Computed values

Compound	Space group	Case	Functional	Result	measured
ordered Ba$_{0.5}$Ca$_{0.5}$TiO$_{3}$	Amm2	-	HSE06 hybrid DFT	calculated bandgap 3.69 eV	-
hexagonal Sb$_{2}$Te	-	-	r2SCAN+rVV10	surface energy weighted by Wulff facet area fractions 0.35 J m-2; largest {hkl} Wulff area fraction 46 %; flatness of the Wulff construction 2.11; equilibrium crystal shape (ECS) elongation 1; sphericity Ψ of the equilibrium particle shape 0.82; formation energy of a 5-nanometer particle 0.034 eV/atom	-
BaNb$_{2}$O$_{6}$	Pmma	-	HSE06 hybrid DFT	calculated bandgap 3.31 eV	BaNb2O6 (C2221): band gap = 3.77 eV (powder, diffuse reflectance)
ScInTe$_{3}$	Cmc2$_{1}$	-	vdW-DF-cx	net magnetic moment μ 0.00 Bohr magnetons per atom	-
Bi2TeBr	R-3m	-	HSE06 hybrid DFT	calculated bandgap 0.00 eV	-
SrYCl$_{5}$	C2/c	(1 1 $\bar{1}$) surface plane	r2SCAN meta-GGA	E$_{surf}$ 0.23 J m-2	-
Zr$_{2}$Si	I4/mcm	-	r2SCAN meta-GGA	net magnetic moment μ 0.00 Bohr magnetons per atom	-
alpha-Bi2O3	P21/c	-	r2SCAN+rVV10	net magnetic moment μ 0.00 Bohr magnetons per atom	-
In2HfO5	Pnma	-	PBE0	volume per atom 12.8 Å3/atom	-
Ni$_{7}$CoTa$_{16}$O$_{48}$	C2/m	-	r2SCAN+U	modulus of elasticity in shear 94 GPa; Young's modulus E 246 GPa	-
K$_{2}$LiGaAs$_{2}$	Ibam	-	r2SCAN+rVV10	net magnetic moment μ 0.00 Bohr magnetons per atom	-
CuMg$_{2}$InSe$_{4}$	Cm	-	r2SCAN meta-GGA	bulk modulus K 53 GPa	-
YPS	Pnma	-	DD-RSH-CAM with spin-orbit coupling	calculated DD-RSH-CAM E$_{g}$(min. direct) − E$_{g}$(fundamental) 0.02 eV	-
K2CuNbS4	Fddd	-	DD-r2SCANH with spin-orbit coupling	energy by which the lowest direct gap exceeds the band gap with the DD-r2SCANH functional 0.19 eV	-
Cs2Au3Sn	Pmma	-	r2SCAN meta-GGA	density 8.60 g/cm³; energy above the lowest-energy combination of other phases 51 meV/atom; cohesive energy per atom 2.85 eV/atom; total density of states (TDOS) at E$_{F}$ 0.33 per eV per atom	-
ordered CuTe$_{0.5}$Se$_{1.5}$	P2$_{1}$	-	HSE06+D3	density 7.04 g/cm³; energy above the lowest-energy combination of other phases 22 meV/atom	-
Mn$_{3}$Co$_{4}$Ga	I4/mmm	-	r2SCAN meta-GGA	calculated bandgap 0.00 eV	-
Hf$_{2}$N$_{2}$S	P$\bar{3}$m1	-	derived from HSE06, and from the study of doping limits (r2SCAN, against HSE06's band edges)	doping-limit window width 2.63 eV	-
Gd2HgO4	C2/m	-	r2SCAN+rVV10	density 8.99 g/cm³; energy above the lowest-energy combination of other phases -42 meV/atom; cohesive energy per atom 5.82 eV/atom	-
ordered MgTe$_{0.25}$Se$_{0.75}$	P$\bar{4}$3m	-	r2SCAN+rVV10	net magnetic moment μ 0.00 Bohr magnetons per atom	-
ordered CdTe$_{0.8}$Se$_{0.2}$	Imm2	(1 1 0) surface plane	r2SCAN+rVV10	E$_{surf}$ 0.51 J m-2	-
Zr2Ir3Si5	Ibam	-	r2SCAN meta-GGA	bulk modulus K 200 GPa	-
rhombohedral Bi$_{2}$Se$_{3}$	R$\bar{3}$m	(0001) surface plane	band alignment in G0W0 (on r2SCAN's bands)	quasiparticle ionisation energy (IE) from G_0W_0 6.31 eV; one-shot GW electron affinity at the most stable facet 5.40 eV	-
Cd(C$_{4}$H$_{4}$N$_{2}$)(SCN)$_{2}$	C2/m	(1 0 0) surface plane	HSE06, as a correction to r2SCAN+rVV10	HSE06-calculated ionization energy (IE) 6.76 eV; electron affinity χ calculated with HSE06 3.61 eV	-
AgVP$_{2}$Se$_{6}$	P1	-	r2SCAN+U+rVV10	sliding barrier ΔE$_{slide}$ 1.78 meV/Å^2; interlayer slip barrier (harder-to-shear interface if there are two) 1.78 meV/Å^2	-
ordered Ba$_{0.125}$Ca$_{0.875}$F$_{2}$	Fm$\bar{3}$m	-	r2SCAN meta-GGA	Debye sound velocity 3.67 km/s; longitudinal sound velocity along the fastest direction 6.61 km/s; slowest speed of sound in any crystal direction 2.98 km/s; longitudinal acoustic impedance of the polycrystalline aggregate 21.9 MRayl; κ$_{min}$ (Cahill, 300 K) 1.04 W/(m·K)	-
L21 Co$_{2}$NbGa	-	(3 3 1) surface plane	r2SCAN meta-GGA	E$_{surf}$ 2.64 J m-2	-
Zn4TeSe2S	I-42m	-	HSE06+D3	volume per atom 22.6 Å3/atom	-
Ti$_{15}$VO$_{24}$	P1	-	r2SCAN meta-GGA	ΔH$_{f}$ -3.14 eV/atom	-
LuBeGe	P-6m2	(11-22) surface	r2SCAN+rVV10	E$_{surf}$ 1.83 J m-2	-
Hf$_{15}$PdC$_{8}$N$_{8}$	P1	-	r2SCAN meta-GGA	modulus of elasticity in shear 172 GPa; Young's modulus E 420 GPa	-
HfCuGe$_{2}$	P4/nmm	-	r2SCAN meta-GGA	density 9.99 g/cm³; energy above the lowest-energy combination of other phases -5 meV/atom; cohesive energy per atom 4.94 eV/atom; total density of states (TDOS) at E$_{F}$ 0.36 per eV per atom	-